Computed values

| Crystal | Space group | Case | Method | Remark | Result | measured |
|---|---|---|---|---|---|---|
| Nb2WCo4Ag | Pmmm | +3% uniaxial strain along [100] | r2SCAN | - | computed band gap 0.0 eV | - |
| ScTiPbN (scandium titanium lead nitride) | P-3m1 | P-3m1 site ordering, fraction of unlike pairs = 17% | HSE06 | - | density of electronic states g(E) within roughly 0.4 eV on either side of the Fermi level 0.390 states/eV per atom | - |
| MnCo4Ga3 | P4/mmm | - | PBEsol | - | formation energy per atom -0.3 eV/atom | - |
| CdHg4SeTe4 | Imm2 | - | r2SCAN | - | formation energy per atom -0.3 eV/atom | - |
| Cu2CdSiS2Se2 | C2 | under +0.75% shear between [100] and [010] | PBEsol | - | me* 0.11 m_e | - |
| Pd-Au-Ag-Sn compound PdAuAg2Sn6 | P2 | - | PET-OMat-S (machine-learned potential) | doubtful: it relaxed to a cell whose proportions differ from the given one's by over 8% | formation energy per atom -0.1 eV/atom | - |
| double perovskite Ba2MgWO6 | Fm-3m | - | SevenNet-l3i5 (machine-learned potential) | - | average volume per atom 14 Å3/atom | volume 13.35 Å³/atom (diffraction) |
| NaFeP (sodium iron phosphide) | P4/nmm | at 1.5 gigapascals | r2SCAN | - | lattice parameter along the a axis 3.754 Å; lattice parameter c 6.538 Å; ρ_calc 3.959 g/cm³; average nearest-neighbour interatomic distance 2.431 Å | - |
| Co5PbGe (cobalt lead germanide) | P4/mmm | - | MACE-MPA-0 (machine-learned potential) | without LO-TO splitting | top zone-centre optical mode 270 cm^-1 | - |
| In4Al2Sb3As3 | P-4m2 | under biaxial strain of -1.2% in the (001) plane | r2SCAN | - | median of the energy distribution of optical transitions 3.793 eV; strain energy 2.212 meV/atom; average in-plane stress (σxx + σyy)/2 (tensile > 0) -0.995 GPa | - |
| W-Rh compound WRh3 | Pm-3m | - | RPA@r²SCAN | - | formation energy per atom -0.2 eV/atom | - |
| fergusonite YNbO4 | C2/c | -2.25% biaxial strain in the (010) plane | HSE06 | - | computed band gap 5.2 eV | unstrained YNbO4 (monoclinic fergusonite, C2/c): band gap 4.55 eV (powder, UV-vis diffuse reflectance) |